Calculated properties

| formula | symmetry | case | functional | remark | result | experiment |
|---|---|---|---|---|---|---|
| stishovite (silica) | P4$_{2}$/mnm, tetragonal | -1.5% uniaxial strain parallel to [100] | PBEsol | - | cell volume per atom 7.8 Å³ per atom | unstrained SiO2 (P42/mnm): volume 7.75 Å³/atom (diffraction) |
| YLuF$_{6}$ | P2/m, monoclinic | - | r²SCAN | - | cell volume per atom 14.2 Å³ per atom | - |
| CrFeAs | P-62m | - | SevenNet-0 (machine-learned potential) | not the ground state | formation enthalpy -0.18 eV atom⁻¹ | - |
| 27R-silicon carbide | R3m, rhombohedral | +1.2% uniaxial strain parallel to [1-100] | CHGNet 0.3.0 (machine-learned potential) | - | cell volume per atom 10.5 Å³ per atom | unstrained SiC (27-layer polytype, R3m): volume 10.34 Å³/atom (diffraction) |
| iron monoaluminide (FeAl) | Pm-3m, cubic | - | PBE | - | K$_{0}$ 177 GPa | bulk modulus 150 GPa (B2) |
| BaSrHfTiO6 | F-43m | - | WC | - | calculated minimum vertical band gap 2.509 eV | - |
| CuAu-ordered Ga$_{0.5}$In$_{0.5}$P | P-4m2, tetragonal | - | PBEsol | without LO-TO splitting | highest Γ-point phonon frequency 337 1/cm | Ga0.5In0.5P (alloy, F-43m): highest zone-centre phonon 372 cm⁻¹ (infrared transmission) |
| EuGa$_{3}$Al | I4mm, tetragonal | - | PBE | doubtful | density of electronic states g(E) within roughly 0.2 eV on either side of the Fermi level 0.395 states/eV per atom; DOS spin polarization near E$_{F}$ 44.35 % | - |
| TaZrMoSe6 | - | sheet | HSE06 | doubtful: this k-mesh is coarse for a metal | E$_{vac}$ − E$_{F}$ 5.31 eV | - |
| TaPtS2Se2 | C2/m | - | LDA | - | density of electronic states g(E) within roughly 0.2 eV on either side of the Fermi level 0.586 states/eV per atom | - |
| MnCoNi6 | P4/mmm | -1.5% uniaxial strain along [001] | WC | - | magnetic moment 1.14 μ_B/atom | - |
| cubic perovskite PTO | - | relaxed from Pmmm | r²SCAN | doubtful: it includes the strain energy of another functional's geometry | formation enthalpy -2.49 eV atom⁻¹ | PbTiO3 (tetragonal, P4mm): formation enthalpy -2.3738 eV/atom (298 K) |
| NaCrF$_{3}$ | Cmcm, orthorhombic | - | PBE | - | ρ 3.446 g cm⁻³; avg. NN distance r$_{NN}$ 2.151 Å; cell length a 3.271 Å; lattice parameter b 10.18 Å; lattice constant c 7.639 Å; average nearest-neighbor distance at the 6-coordinate Cr site 2.114 Å | - |
| La2YLuO6 | P3m1 | -2.25% biaxial strain in the (0001) plane | B3LYP | - | calculated minimum vertical band gap 6.315 eV | - |
| PrCuAl$_{3}$ | I4mm, tetragonal | sheared by +1.5% between the [110] and [001] axes | PBEsol | - | calculated band gap 0.00 eV | - |
| ZrGeSiO$_{6}$ | P2, monoclinic | under 5 GPa pressure | mBJ | doubtful | directional harmonic mean hole mass ⟨1/m$_{h}$*⟩⁻¹ 4.088 m_e | - |
| MgCuNF | P3m1, trigonal | - | PBE | - | density of electronic states g(E) within roughly 0.2 eV on either side of the Fermi level 1.197 states/eV per atom; mean Fermi velocity ⟨v$_{F}$⟩ 1.184 10⁵ m/s | - |
| Ruddlesden-Popper barium orthostannate | I4/mmm, tetragonal | biaxial ε$_{∥}$ = -3%, (110) plane | PBE0@PBE | - | calculated minimum vertical band gap 5.788 eV | - |
| HgPb$_{3}$STe$_{3}$ | Pmm2, orthorhombic | - | PET-OMat-S (machine-learned potential) | - | isotropic shear modulus μ (Hill approximation) 13.91 GPa; Hill-averaged Young's modulus 35.67 GPa | - |
| ordered InSe$_{0.5}$S$_{0.5}$ | - | two-dimensional (2D) nanosheet | r²SCAN | doubtful | valence band maximum below the vacuum level 6.51 eV | - |
| BaMgTe2O7 | Ama2 | -1.5% uniaxial strain along [100] | HSE06@PBE | - | calculated band gap 3.84 eV | - |
| Hf$_{2}$Zr$_{2}$Si$_{3}$Ge | Pm, monoclinic | biaxial ε$_{∥}$ = -2.4%, (001) plane | PET-MAD-S 1.6 (machine-learned potential) | - | E(ε) − E(0) 15.21 meV per atom; average in-plane stress (σ$_{xx}$ + σ$_{yy}$)/2 (tensile > 0) -6.080 GPa | - |
| Hf$_{3}$Nb$_{2}$WN$_{6}$ | Cmmm, orthorhombic | under 5 GPa pressure | PBEsol | - | density of electronic states g(E) within roughly 0.4 eV on either side of the Fermi level 0.424 states/eV per atom | - |
| Heusler AuCuZn2 | Fm-3m | - | PBE | - | cell length a 6.164 Å; ρ 11.10 g cm⁻³; avg. NN distance r$_{NN}$ 2.669 Å | a = 6.112 Å (Cu2MnAl type) |
| BaSnTi$_{2}$O$_{6}$ | Imm2, orthorhombic | - | SevenNet-l3i5+D3(BJ) (machine-learned potential) | without LO-TO splitting | highest Γ-point phonon frequency 763 1/cm | - |
| W$_{3}$Al | Immm, orthorhombic | - | PBE | - | maximum first-shell bond length around aluminum 3.209 Å | - |
| β-sodium gallate | - | - | SevenNet-0+D3(BJ) (machine-learned potential) | - | cell volume per atom 13.3 Å³ per atom | volume 13.12 Å³/atom (diffraction) |
| Cu$_{2}$GaBS$_{4}$ | I-4, tetragonal | - | PET-MAD-S 1.6 (machine-learned potential) | - | lowest optical-branch frequency at the BZ center (negative for an imaginary mode) 86.27 1/cm | - |
| Sn$_{2}$HfTiO$_{6}$ | I4mm, tetragonal | under 8 GPa pressure | PET-OMat-S (machine-learned potential) | - | cell volume per atom 12.8 Å³ per atom | - |
| cubic perovskite SZO | - | - | PBE | - | calculated band gap 3.33 eV | - |
| PdAu | I4/mmm, tetragonal | - | WC | doubtful: it includes the strain energy of another functional's geometry | ΔE vs. P4/nmm order -17.11 meV per atom | - |
| LiNbO3-type magnesium metastannate | - | -3% uniaxial strain parallel to [0001] | PET-OMat-S (machine-learned potential) | - | lowest optical-branch frequency at the BZ center (negative for an imaginary mode) 184.8 1/cm | - |